Compound, Symmetry, observed, Theory, Volume [Å^3/atom]
D03 TaW3, -, -, r²SCAN, 16.3
NiSeS, "P3m1, No. 156", -, r2SCAN+rVV10, 16.7
NbON, "P1, No. 1", NbON (P21/c): volume = 10.65 Å³/atom (diffraction), r²SCAN, 10.8
K3PtIn3O8, "R-3m, No. 166", -, r²SCAN, 15.0
Cs2(N3)I, "P4/mbm, No. 127", -, r2SCAN+rVV10, 29.2
Ca2YbCu2O4Br2, I4/mmm, -, r2SCAN+U+rVV10, 15.7
Ni12PtSb3, "P4/mmm, No. 123", -, r²SCAN, 12.4
Rb5PtAs2, "P6_3/mmc, No. 194", -, r2SCAN+rVV10, 36.5
Y2Ni2Pt5Cu, P4/mbm, -, r²SCAN, 16.1
NbPd2, "Immm, No. 71", -, r²SCAN, 15.6
CuInSn, "C2/m, No. 12", -, r²SCAN, 21.1
Tl2InVBr6, "P-1, No. 2", -, r2SCAN+U+rVV10, 32.0
K5NaBr6, C2/m, -, r2SCAN+rVV10, 33.4
Cr4GaGeC2, "P-6m2, No. 187", -, r²SCAN, 11.9
MgPd3Al3, "R-3m, No. 166", -, r²SCAN, 16.1
MgHf5Pd6, "Immm, No. 71", -, r²SCAN, 18.1
La2Ni4InSi3, "P-4m2, No. 115", -, r²SCAN, 17.1
HfOSCl6, "P2_1/c, No. 14", -, r2SCAN+rVV10, 25.2
CrH2P3O10, "P2_1/c, No. 14", -, r2SCAN+U, 11.4
Er3Ni7B2, P63/mmc, volume = 13.11 Å³/atom (diffraction), r²SCAN, 12.8
Ce2PrSmN4, "P2/m, No. 10", -, r²SCAN, 16.5
LiCu2BP2O8(OH)2, C2/c, "volume = 9.64 Å³/atom (296 K, diffraction)", r²SCAN, 9.7
ZnMoF6, "P-31c, No. 163", -, r2SCAN+U, 12.8
Hf2Ni3IrSi4, "P-4m2, No. 115", -, r²SCAN, 13.8